intermetallic NaCo2Al9 [No. 191] by r²SCAN -> atomic volume 17.0 Å³/atom
SrGe3S4 [No. 6] by r²SCAN+rVV10 -> atomic volume 21.9 Å³/atom
Pb2Te3 (lead telluride) [No. 15] by r²SCAN+rVV10 -> atomic volume 34.0 Å³/atom
CsSmCdSe3 (cesium samarium cadmium selenide) [No. 63] by r²SCAN+rVV10 -> atomic volume 31.9 Å³/atom [experiment: volume 31.66 Å³/atom (153 K, diffraction)]
La7TmNb24O72 (lanthanum thulium niobium oxide) [No. 8], NSP calculation by r²SCAN -> atomic volume 13.9 Å³/atom
NiCoCr4S8 (nickel cobalt chromium sulfide) [No. 216] by r²SCAN -> atomic volume 17.2 Å³/atom
barium tetragermanate [No. 5] by HSE -> atomic volume 13.1 Å³/atom [experiment: BaGe4O9 (P3): volume 13.17 Å³/atom (diffraction)]
ZrTa5C5H [No. 8], NSP calculation by r²SCAN -> atomic volume 11.3 Å³/atom
A15 Nb3Pt by r²SCAN -> atomic volume 17.3 Å³/atom [experiment: volume 16.96 Å³/atom (diffraction)]
intermetallic Mn7Os3 [No. 4] by r²SCAN -> atomic volume 14.5 Å³/atom
intermetallic Sr2Mg12Pt7 [No. 174] by r²SCAN -> atomic volume 20.0 Å³/atom
PbCu2SiS4 [No. 154] by GGA-PBEsol -> atomic volume 19.4 Å³/atom
InGaTe3 (indium gallium telluride) [No. 9] by r²SCAN -> atomic volume 34.7 Å³/atom
Li2CaGeSe4 [No. 121] by r²SCAN -> atomic volume 23.1 Å³/atom
FeSnSbO6 [No. 163] by HSE -> atomic volume 11.3 Å³/atom
Bi2AsTe [R-3m] by r²SCAN+rVV10 -> atomic volume 29.5 Å³/atom
Sc16Ge15VO56 [R-3m] by r²SCAN -> atomic volume 10.1 Å³/atom
RbGa3 [I-4m2] by r²SCAN+rVV10 -> atomic volume 24.2 Å³/atom
spinel ZFO by HSE -> atomic volume 10.8 Å³/atom [experiment: volume 10.74 Å³/atom (diffraction)]
RbLa20Ag3S32 (rubidium lanthanum silver sulfide) [No. 82] by r²SCANh -> atomic volume 24.1 Å³/atom
intermetallic ScMg2Au3 [No. 164] by r²SCAN -> atomic volume 18.1 Å³/atom
ScRu2Sb (scandium ruthenium antimonide) [No. 225] by r²SCAN+rVV10 -> atomic volume 15.8 Å³/atom
V3WSb4O20 [No. 3] by r²SCAN+rVV10 -> atomic volume 12.3 Å³/atom
Y8Ta8Pt48C [I4mm], no spin by r²SCAN -> atomic volume 16.4 Å³/atom
Mn2Co3Si [P-3m1] by r²SCAN -> atomic volume 11.1 Å³/atom
Gd2Zr2N3 (gadolinium zirconium nitride) [No. 12] by r²SCAN -> atomic volume 15.9 Å³/atom
Nd2GeO5 [No. 14] by r²SCAN -> atomic volume 14.5 Å³/atom
Al32F (aluminum fluoride) [No. 215], NSP calculation by r²SCAN -> atomic volume 15.8 Å³/atom
intermetallic Tb2MgNi2Cd2 [No. 65] by r²SCAN -> atomic volume 20.6 Å³/atom
Fe4Ir [I4/m] by r²SCAN -> atomic volume 12.4 Å³/atom
orthorhombic barium digermanide by HSE -> atomic volume 30.6 Å³/atom [experiment: BaGe2 (I41/amd): volume 27.93 Å³/atom (diffraction)]
Zr4N3 (zirconium nitride) [No. 12] by GGA-PBEsol -> atomic volume 13.5 Å³/atom